DFT results

| compound | space group | system | method | remark | result | experimental value |
|---|---|---|---|---|---|---|
| TaTi3C | C2/m | - | DFT-PBEsol | - | N(E) within ~0.4 eV of E_F 0.972 states/eV per atom | - |
| Li3NbO4 | I4/mmm | (100) surface, 8.2 Å film | PET-OMat-S (machine-learned potential) | - | γ_surf 0.32 J/m^2 | - |
| half-Heusler ZrPdGe | F-43m | (110) surface, 4.3 Å film | DFT (LDA) | - | electron affinity χ 4.10 eV | - |
| Ti8C2N3 | C2/m | (110) surface plane, 5.1 Å thick film | DFT-r2SCAN | - | mean nearest-neighbour distance 2.016 Å; extent of the slab's atomic coordinates along the surface normal 3.464 Å; closest atom–atom distance 1.964 Å | - |
| Nb2Mg2O7 | C2/m | - | vdW-DF-C09 | - | effective mass of electrons 1.92 m_0 | - |
| Mn2WSi | P4/mmm | neutral tungsten vacancy defect, cell size N_atoms = 32 | OFR2 | - | max. atomic spin moment m_s 0.945 Bohr magnetons | - |
| Hg2U | P6/mmm | - | DFT-PBEsol | - | N(E) within ~0.2 eV of E_F 1.428 states/eV per atom; average Fermi velocity 1.939 10⁵ m/s; spin polarization near the Fermi level 64.16 %; max. atomic spin moment m_s 2.598 Bohr magnetons | - |
| NbSn4S8Se2 | P-3m1 | Bi substituting for Se, 1 in 6 | rVV10 | doubtful: the cells may differ in a second way, such as a distortion that only some of them made, so their differences needn't come from the stated change | N(E) within ~0.4 eV of E_F 0.231 states/eV per atom | - |
| Cd2SrGe2 | I4/mmm | (100) surface plane, 8.9 Å thick film | PET-OMAD-S (machine-learned potential) | - | γ_surf 0.69 J/m^2 | - |
| phenacite-type Ge3N4 | - | substitutional gold on the germanium site, site fraction 1/18 | r2SCAN+rVV10 | - | calculated HOMO-LUMO energy gap ΔE_HL 0.561 eV | - |
| Cu4BaP2 | R-3m | (10-11) surface plane, 3.4 Å thick film | r2SCAN+SOC | - | electron work function 3.14 eV | - |
| LaPt2B2C | I4/mmm | (100) surface, 3.8 Å film | DFT-HSE06 | doubtful: it includes the strain energy of another functional's geometry | γ_surf 1.71 J/m^2 | - |
| Rb2K2BeAs2 | R-3m | - | DFT-PBEsol | - | E_f -0.38 eV/atom | - |
| Au3Cu2 | R-3m | Cd substituting for Au (next to 9 Au and 3 Cu), 1 in 21 | DFT-r2SCAN | - | unit cell dimension a 2.872 Å; lattice parameter c 32.49 Å; average distance from the dopant site to its 12 nearest neighbors 2.854 Å; change in average atomic volume 0.390 % | - |
| Nb3Ti2N5 | I4/mmm | (110) surface plane, 8.6 Å thick film | DFT-r2SCAN | - | electron work function 2.80 eV | - |
| Al3ZnTi2 | P63/mmc | (10-10) surface plane, 4.4 Å thick film | BEEF-vdW | - | electron work function 4.30 eV | - |
| AgTi2ZrN | P4/mmm | neutral titanium vacancy defect, cell size N_atoms = 30 | r2SCAN+D3(BJ)-ATM | - | N(E) within ~0.4 eV of E_F 0.788 states/eV per atom | - |
| Ag3SI | R3 | - | DFT-r2SCAN | - | unit cell dimension a 6.919 Å; lattice parameter c 8.547 Å | a = 6.904, c = 8.456 Å (diffraction) |
| Ga2AlLi3O6 | C2/m | neutral lithium vacancy defect (site 2 of 2), supercell size: 36 atoms, reference: pure elements | MS1 | - | formation enthalpy 5.07 eV | - |
| Ta2VO6 | P42/mnm | Ru substituting for V, 1 in 4 | SCAN+rVV10 | not the ground state | M_tot per cell 9 Bohr magnetons; max. atomic spin moment m_s 2.446 Bohr magnetons | - |
| Sc3S2 | R-3c | - | mBEEF | doubtful: it includes the strain energy of another functional's geometry | E_f -1.50 eV/atom | - |
| AgBSe2 | - | (110) film, about 8 Å thick (on the ordered crystal's own axes), with S for the outermost Se | DFT-PBEsol | - | mean nearest-neighbour distance 2.094 Å; height difference Δz between the highest and lowest atoms 7.058 Å; first-neighbor distance from a substitutional site to the film's host atoms 1.778 Å | - |
| FeCo7Pt8 | C2/m | Ru substituting for Co (site 4 of 4), 1 in 21 | DFT-PBEsol | - | N(E) within ~0.4 eV of E_F 1.143 states/eV per atom; spin polarization near the Fermi level -48.33 %; M_tot per cell 54.17 Bohr magnetons; max. atomic spin moment m_s 2.987 Bohr magnetons | - |
| ordered Hf0.5Ti0.5Pd2Al | P-6m2 | substitutional silicon on the aluminum site, site fraction 1/8 | DFT-r2SCAN | - | energy of substitution 0.16 eV | - |